Calculations on La3Tl3S3TeSe2 (Cm) (+5.4% shear strain between [100] and [010]) with HSE06 yield a computed min. direct gap of 2.517 eV, a strain-induced change in total energy of 6.678 meV per atom and a shear stress σs of 1.233 GPa.
With AM05, we obtain for MgH4O2BrCl (Cm) a computed min. direct gap of 4.689 eV.
Calculations on B4N2PAs (R3m) (-0.5% uniaxial strain along [0001]) with HSE06 yield a computed min. direct gap of 1.629 eV, a strain-induced change in total energy of 0.417 meV per atom and a uniaxial stress σ (positive in tension) of -2.960 GPa.
With PBEsol+SOC, we obtain for Cu2ZnTiS2Se2 (Fmm2) a computed min. direct gap of 0.584 eV.
With B3LYP, we obtain for Al2NP (Pmc2_1) (-1.5% uniaxial strain along [010]) a computed min. direct gap of 2.253 eV.
With GW (G₀W₀@HSE06), we obtain for KAuGe2 (P4/mmm) a computed min. direct gap of 1.571 eV.
Calculations on ordered Ba0.5Sr0.5Al2S2Se2 (C222) with DD-RSH-CAM yield a computed min. direct gap of 5.138 eV.
With r²SCAN, we obtain for ordered SnGe1.5Si0.5N4 (R3m) (-1.5% uniaxial strain along [0001]) a computed min. direct gap of 2.163 eV.
Calculations on Ruddlesden-Popper Ba2ZrO4 (I4/mmm) (at 12 GPa) with SOGGA yield a computed min. direct gap of 3.073 eV.
Calculations on CsYHgF6 (P312) (-1% uniaxial strain along [0001]) with HSE12+SOC yield a computed min. direct gap of 5.908 eV.
Calculations on ordered Sc0.6Ga0.2Al0.2N (R3m) (+1.5% uniaxial strain along [0001]) with HSE06 yield a computed min. direct gap of 3.623 eV.
Calculations on PoAlGaTe4 (I-4) with DSH yield a computed min. direct gap of 2.333 eV.
With DD-r2SCANH, we obtain for YAlO3 (P3m1) (-3% biaxial strain in the (0001) plane) a computed min. direct gap of 6.459 eV.
With HSE06, we obtain for Rh2O3(II)-type In2O3 (-1.5% biaxial strain in the (010) plane) a computed min. direct gap of 2.603 eV, a strain-induced change in total energy of 5.472 meV per atom and an average in-plane stress (tensile positive) of -4.854 GPa. In experiments on In2O3 (Ia-3), the optical gap is 3.75 eV (direct, undoped).
With PBEsol, we obtain for Na2LiTlI4 (Cmmm) (+0.5% biaxial strain in the (010) plane) a computed min. direct gap of 3.189 eV.
Calculations on CaV2O6 (C2/m) (+0.5% uniaxial strain along [001]) with TPSSh yield a computed min. direct gap of 3.927 eV.
Calculations on Sc2Ti2O7 (C2/m) with evGW0@PBEsol yield a computed min. direct gap of 6.598 eV.
Calculations on Hf2N2Se (P6_3/mmc) (+1.5% biaxial strain in the (0001) plane, other dimensions held) with HSE06 yield a computed min. direct gap of 2.722 eV, a strain-induced change in total energy of 8.676 meV per atom and an average in-plane stress (tensile positive) of 5.988 GPa.
With PBEsol, we obtain for InGa4P2As3 (R3m) (+2.4% biaxial strain in the (0001) plane) a computed min. direct gap of 0.326 eV.
With HSE06, we obtain for Al7P6As (R3m) a computed min. direct gap of 3.044 eV.
Calculations on hexagonal GeSb4Te7 (+1.5% uniaxial strain along [11-20], other dimensions held) with optB86b-vdW yield a computed min. direct gap of 0.250 eV.
Calculations on Sb2O5 (Fdd2) (-1% biaxial strain in the (001) plane) with r2SCAN+D3(BJ)-ATM yield a computed min. direct gap of 1.925 eV.
With HSE06, we obtain for KNa2POS3 (Cm) (at 1 GPa) a computed min. direct gap of 4.373 eV.
Calculations on BSH (P2_1/m) (on the lattice of BSF) with DD-PBE0 yield a computed min. direct gap of 5.868 eV.
With r2SCAN+D3(BJ), we obtain for HfZr2S3Se3 (P3m1) a computed min. direct gap of 1.541 eV.
With r2SCAN+SOC, we obtain for InAl3Ga3P4Sb3 (Cm) (+3% biaxial strain in the (001) plane, other dimensions held) a computed min. direct gap of 0.544 eV.
With HSE06, we obtain for Rb2HgSiSe4 (I-42m) (on the lattice of K2HgSiSe4) a computed min. direct gap of 2.951 eV.
With r2SCAN+D3(BJ)-ATM, we obtain for In4GaP5 (I-4) (-4.5% uniaxial strain along [100]) a computed min. direct gap of 1.161 eV. As measured, unstrained Ga0.2In0.8P (alloy, F-43m) has a band gap of 1.54 eV (single crystal, 300 K, direct, absorption).
Calculations on CaIrO3-type MgGeO3 with PBEsol yield a computed min. direct gap of 2.787 eV. In experiments on MgGeO3 (Pbca), the optical gap is 5.68 eV (polycrystal, 295 K, diffuse reflectance).
Calculations on Cd2STe (Pmn21) (at 2 GPa) with DD-PBE0 yield a computed min. direct gap of 1.361 eV.
Calculations on Ga5As4P (Imm2) with GLLB-SC yield a computed min. direct gap of 1.314 eV. In experiments on GaP0.2As0.8 (alloy, F-43m), the band gap is 1.67 eV (polycrystal, 1e+17 carriers per cm³, 300 K, direct, electroreflectance).
With PBEsol, we obtain for RbCl2 (C2/m) a computed min. direct gap of 2.676 eV.